At the DFT (r2SCAN) level, GaAl<sub>2</sub>As<sub>3</sub> (P3m1, No. 156) (+3.6% (0001) biaxial strain) shows a m<sub>e</sub>* of 0.12 m_e.
At the PET-MAD-S 1.6 (machine-learned potential) level, ordered Hf<sub>0.5</sub>Ti<sub>0.5</sub>In<sub>2</sub>Al<sub>3</sub> (I-42m, No. 121) shows a lowest ω<sub>opt</sub>(Γ) (< 0 if imaginary) of 78.19 cm-1.
At the DFT (r2SCAN) level, MnGa2Al6 (P-62m) shows a volume per atom of 15.4 Å3/atom.
According to DFT (PBEsol), ordered YSc<sub>0.5</sub>Al<sub>0.5</sub>N<sub>2</sub> (C2/m, No. 12) has a lowest ω<sub>opt</sub>(Γ) (< 0 if imaginary) of 99.65 cm-1.
According to MACE-MPA-0+D3(BJ) (machine-learned potential), chalcopyrite AgGaTe<sub>2</sub> (pressurized to 0.5 GPa) has a volume per atom of 29.9 Å3/atom. As measured, AgGaTe2 (I-42d) at ambient pressure has a volume of 29.51 Å³/atom (diffraction).
According to hybrid DFT (HSE06), Cu<sub>3</sub>AgCd<sub>2</sub>Si<sub>2</sub>S<sub>8</sub> (C2, No. 5) has a crystallographic density D<sub>x</sub> of 4.313 g cm⁻³, a mean distance to the closest neighbouring atom of 2.249 angstrom, a unit cell dimension a of 7.793 angstrom, a lattice parameter b of 10.59 angstrom, a cell length c of 7.801 angstrom and a β angle of the conventional unit cell of 90.01 °.
At the DFT (r2SCAN) level, alpha-Ta2C (P-3m1) shows a volume per atom of 13.8 Å3/atom. Experiment gives it a volume of 13.77 Å³/atom (293 K, diffraction).
At the DFT (PBEsol) level, Ag<sub>12</sub>Sn<sub>3</sub>Sb (Fmm2, No. 42) shows a unit cell dimension a of 9.553 angstrom, a lattice parameter b of 11.85 angstrom, a cell length c of 10.32 angstrom, a crystallographic density D<sub>x</sub> of 10.07 g cm⁻³ and a mean distance to the closest neighbouring atom of 2.915 angstrom.
At the r²SCAN+D3(BJ) level, Sc2Al3SiGe (P-1) (P-1 order with 100% unlike pairs) shows a density of electronic states g(E) within roughly 0.4 eV on either side of the Fermi level of 0.284 states/eV per atom and a configurational energy (Cm ordering taken as zero) of 0.698 meV atom⁻¹.
According to rVV10, Pt<sub>4</sub>ZrSTe<sub>9</sub> (Cm, No. 8) has a volume per atom of 26.9 Å3/atom.
According to DFT (PBEsol), Co<sub>2</sub>NiAgAl<sub>4</sub> (Pmm2, No. 25) (remark: without LO-TO splitting) has a maximum zone-center phonon frequency (no LO-TO splitting) of 383 cm-1.
At the DFT (r2SCAN) level, KBa<sub>2</sub>O<sub>6</sub>I (R-3, No. 148) (under uniaxial strain of +1.6% in the [11-20] direction, other dimensions fixed) shows an E(ε) − E(0) of 1.051 meV atom⁻¹ and a uniaxial stress σ (positive in tension) of 1.747 GPa.
According to rMS-RPBEl, Sc<sub>3</sub>TiPd<sub>4</sub> (I4/mmm, No. 139) has a density of electronic states g(E) within roughly 0.2 eV on either side of the Fermi level of 0.830 states/eV per atom.
According to r²SCANh, C<sub>4</sub>H<sub>5</sub>BrN<sub>2</sub>O (P-1, No. 2) has a calculated minimum vertical band gap of 5.011 eV.
According to DFT (PBEsol), IrPdSi2 (Pmc21) has a volume per atom of 14.3 Å3/atom.
According to rev-vdW-DF2, tetragonal CHN (pressurized to 4 GPa) has a volume per atom of 9.9 Å3/atom.
According to WC, ordered SnZnSe<sub>0.25</sub>S<sub>0.25</sub>Te<sub>1.5</sub> (P-1, No. 2) (remark: doubtful: it includes the strain energy of another functional's geometry) has an enthalpy of formation of -0.25 eV/atom.
At the SevenNet-l3i5+D3(BJ) (machine-learned potential) level, ZnAl2GeO6 (P-3m1) shows a volume per atom of 10.8 Å3/atom.
At the DFT (PBEsol) level, Rb5CuBiP (R3m) shows a directionally averaged hole effective mass (harmonic mean) of 1.075 m_e.
According to DFT (PBEsol), PbTiGeO5 (C2/c) (at 8 GPa) has a strong-absorption onset (α = 10 μm⁻¹) of 2.676 eV, a reflectance (589 nm) of 22.79 %, a n(589 nm) of 2.826, an absorption index k at 589 nm of 0.028, a n(193 nm) of 2.170 and an absorption index k at 193 nm of 1.143.
According to r²SCAN+D3(BJ), C<sub>4</sub>N<sub>5</sub>Te<sub>3</sub> (P-1, No. 2) has a crystallographic density D<sub>x</sub> of 4.230 g cm⁻³, a mean distance to the closest neighbouring atom of 1.536 angstrom, a unit cell dimension a of 4.390 angstrom, a lattice parameter b of 9.083 angstrom, a cell length c of 10.22 angstrom and an average of the 2 shortest interatomic distances from the Te site of 2.025 angstrom.
At the DFT (PBEsol) level, ordered LiBa<sub>0.5</sub>Sr<sub>0.25</sub>Ca<sub>0.25</sub>P (C2/m, No. 12) ([100] axis strained uniaxially by +0.75%) shows a volume per atom of 22.5 Å3/atom.
At the BLYP level, NbPtCu4 (F-43m) (+3.6% biaxial strain in the (001) plane) shows a density of electronic states g(E) within roughly 0.2 eV on either side of the Fermi level of 0.607 states/eV per atom.
According to HSE06+D3, AlSeCl (Pmmn, No. 59) (pressurized to 1 GPa) has a calculated minimum vertical band gap of 2.276 eV.